First-principles data

MACE-MPA-0 (machine-learned potential) run on tetragonal Li3Sc4Zn in P4/mmm, on the lattice of Sc4Pd3Zn finished: second-order elastic constant C44 = 32.31 GPa, Poisson's ratio (Hill) = 0.349, polycrystalline longitudinal sound velocity = 5.354 km/s, isotropic aggregate VS = 2.578 km/s, Debye temperature derived from elastic moduli = 327.7 K
WC run on NiFe in P42/mmc, started as P42/mmc finished: magnetic moment = 1.62 μ_B/atom; vs expt.: Fe0.5Ni0.5 (alloy, Fm-3m): saturation moment per atom = 1.65 μB (magnetisation)
SevenNet-l3i5 (machine-learned potential) run on tetragonal Co4Fe4NiRe in P4mm (remark: doubtful: it relaxed to a cell whose proportions differ from the given one's by over 8%) finished: Hill shear modulus = 86.80 GPa, Hill-averaged Young's modulus = 231.8 GPa, second-order elastic constant C11 = 385.0 GPa, second-order elastic constant C12 = 126.0 GPa, second-order elastic constant C13 = 206.6 GPa, second-order elastic constant C33 = 265.3 GPa
PET-OMat-S (machine-learned potential) run on cubic SnTi3 in Pm-3m, +2.4% biaxial strain in the (110) plane finished: volume per atom = 18.5 Å^3/atom
MS0 run on CsRbAgBi in Ama2 finished: electron effective mass = 0.21 m_e
HSE06 hybrid DFT run on rhombohedral BiCsInK in R3m finished: calculated minimum direct band gap = 0.970 eV, mh* (harmonic average over directions) = 0.573 m_e
PET-OMat-S (machine-learned potential) run on rhombohedral CoHf2Mn3 in R-3m finished: second-order elastic constant C44 = 68.06 GPa, Poisson's ratio (Hill) = 0.360, polycrystalline longitudinal sound velocity = 4.521 km/s, isotropic aggregate VS = 2.114 km/s, Debye temperature derived from elastic moduli = 294.9 K
DFT-LDA run on In5GaAl2N4As4 in Pm (remark: doubtful: it includes the strain energy of another functional's geometry) finished: ΔHf = -0.30 eV/atom
DFT (PBEsol) run on trigonal Pb2SSe3Sn2 in P3m1 finished: mh* (harmonic average over directions) = 0.214 m_e
HSE06 hybrid DFT run on tetragonal GaGeKO4 in I-4, -2% uniaxial strain along [110] finished: calculated minimum direct band gap = 3.871 eV
HSE06+D3(BJ) run on C4HClN2S2 in P21/c, at 0.5 GPa finished: calculated minimum direct band gap = 2.382 eV
OFR2 run on trigonal ordered Hf0.5Ti2.5C2 in P3m1, at 4 GPa finished: D(E) averaged from about 0.2 eV below to about 0.2 eV above EF = 0.325 states/eV per atom
PET-MAD-S 1.6 (machine-learned potential) run on monoclinic AgAlCdTe3 in Cm, +0.8% biaxial strain in the (001) plane finished: energy difference ΔE with respect to the unstrained lattice = 0.720 meV atom⁻¹, mean in-plane normal stress in the tension-positive convention = 0.430 GPa
PET-OMat-S (machine-learned potential) run on cubic PuRh3 in Pm-3m finished: volume per atom = 16.4 Å^3/atom; vs expt.: volume = 16.51 Å³/atom (diffraction)
r²SCAN+rVV10 run on hexagonal tungsten diselenide (WSe2) in P-6m2 finished: unit cell dimension a = 3.304 Å, lattice constant c = 20.36 Å, density = 8.842 g/cm3, mean nearest-neighbor separation = 2.534 Å, min. W–1NN distance = 2.534 Å, distance from tungsten to the furthest atom in its first coordination sphere = 2.534 Å; vs expt.: WSe2 (P63/mmc): density = 9.2 g/cm³
DFT (PBEsol) run on orthorhombic Mg3MnO4 in Pmmm, +1.6% biaxial strain in the (010) plane, other dimensions held finished: calculated band gap = 1.25 eV
r2SCAN meta-GGA run on rhombohedral CdPb4S3Se2 in R3m, +1.5% biaxial strain in the (11-20) plane, other dimensions held finished: energy difference ΔE with respect to the unstrained lattice = 4.253 meV atom⁻¹, mean in-plane normal stress in the tension-positive convention = 1.753 GPa
r2SCAN meta-GGA run on perovskite lanthanum lutetium oxide, -2.4% biaxial strain in the (100) plane finished: volume per atom = 14.3 Å^3/atom
HSE06 hybrid DFT run on MnSTe in F-43m finished: calculated minimum direct band gap = 0.466 eV, mh* (harmonic average over directions) = 0.530 m_e, Hill shear modulus = 45.71 GPa, Hill-averaged Young's modulus = 113.7 GPa, second-order elastic constant C11 = 123.9 GPa, second-order elastic constant C12 = 49.04 GPa
r2SCAN meta-GGA run on Cu2CdGeTe4 in I-42m finished: ΔHf = -0.23 eV/atom
r²SCAN+rVV10 run on trigonal S2Se4TiW2 in P3m1, -3.6% uniaxial strain along [11-20] finished: calculated band gap = 0.00 eV
DFT (PBEsol) run on triclinic CoO7S2 in P-1 finished: calculated band gap = 0.19 eV
HSE06+D3(BJ) run on orthorhombic neodymium tritelluride (NdTe3) in Cmcm finished: calculated band gap = 0.00 eV
WC run on cubic Cd3GeTe4 in Pm-3m finished: D(E) averaged from about 0.2 eV below to about 0.2 eV above EF = 0.388 states/eV per atom